Calculated properties

We ran PBEsol+SOC on molybdenum thallium fluoride (MoTlF₆) (R3̄, No. 148) and found that its maximum atom-resolved spin moment is 0.813 μB and its maximum absolute m_orb over all atomic sites is 0.301 μB. When strontium palladium oxide (SrPd₄O₈) (R3̄m, No. 166) is calculated with SCAN+rVV10 (remark: doubtful: it includes the strain energy of another functional's geometry), the ΔEf is -1.0 eV atom⁻¹. When SrCuSeF (P4/nmm) (+0.75% biaxial strain in the (001) plane) is calculated with DFT (r2SCAN) (remark: doubtful), the hole effective mass (harmonic mean over directions) is 0.783 m₀. When FeIr₃ intermetallic (Pm3̄m, No. 221) (under uniaxial strain of -0.8% in the [001] direction) is calculated with BEEF-vdW, the cell volume per atom is 14 A^3/atom. We ran MEAM (force field) on Pt2Mo-type VNi₂ (Immm, No. 71) ((001)-plane biaxial strain: +3.6%) (remark: doubtful: it relaxed to a cell whose proportions differ from the given one's by over 8%) and found that its cell volume per atom is 13 A^3/atom. Experiment gives unstrained VNi2 (Immm) a volume of 11.57 Å³/atom (diffraction). We ran PBEsol+SOC on chromium vanadium zinc nitride (CrV₂ZnN) (P4/mmm, No. 123) (remark: doubtful) and found that its net magnetization is 0.1 μB/atom. We ran DFT-PBEsol on calcium manganese phosphide (CaMn₂P₂) (I4/mmm, No. 139) ((001)-plane biaxial strain: +0.5%) and found that its (001) out-of-plane strain is -0.543 %. We ran DFT (r2SCAN) on Sc₄NiAu₂Ga intermetallic (R3̄m, No. 166) and found that its cell volume per atom is 18 A^3/atom. We ran DFT (r2SCAN) on CoNi₃Sn₂ intermetallic (P3̄m1, No. 164) ((0001)-plane biaxial strain: -2.4%) and found that its cell volume per atom is 13 A^3/atom. We ran DFT (r2SCAN) on Sn₂GeSe₃ (C2/c, No. 15) and found that its cell volume per atom is 26 A^3/atom. When Np3Se4 (I-43d) (+2.4% uniaxial strain along [001]) is calculated with DFT (r2SCAN), the net magnetization is 1.9 μB/atom. When K2NiF4-type Ba₂ZrO₄ (under uniaxial strain of +3% in the [001] direction) is calculated with hybrid DFT (HSE06), the lowest photon energy hν with α ≥ 10 μm⁻¹ is 5.688 eV, the optical reflectivity at a wavelength of 589 nm is 10.62 %, the index of refraction at 589 nm is 1.967, the extinction coefficient k at 589 nm is 0.000, the index of refraction at 193 nm is 2.625 and the extinction coefficient k at 193 nm is 0.604. When Zn₇Se₆Te (R3m, No. 160) is calculated with DFT-PBEsol, the ΔEf is -0.6 eV atom⁻¹. We ran MACE-MPA-0 (machine-learned potential) on thallium scandium oxide (TlScO₂) (Ima2, No. 46) and found that its cell volume per atom is 19 A^3/atom. We ran DFT (r2SCAN) on potassium lithium tantalum oxide (KLi₃Ta₄O₁₂) (Im3̄, No. 204) (remark: doubtful) and found that its electron band mass is 0.53 m₀. When LaRhSiP (P4/nmm, No. 129) is calculated with DFT-PBEsol, the cell volume per atom is 19 A^3/atom.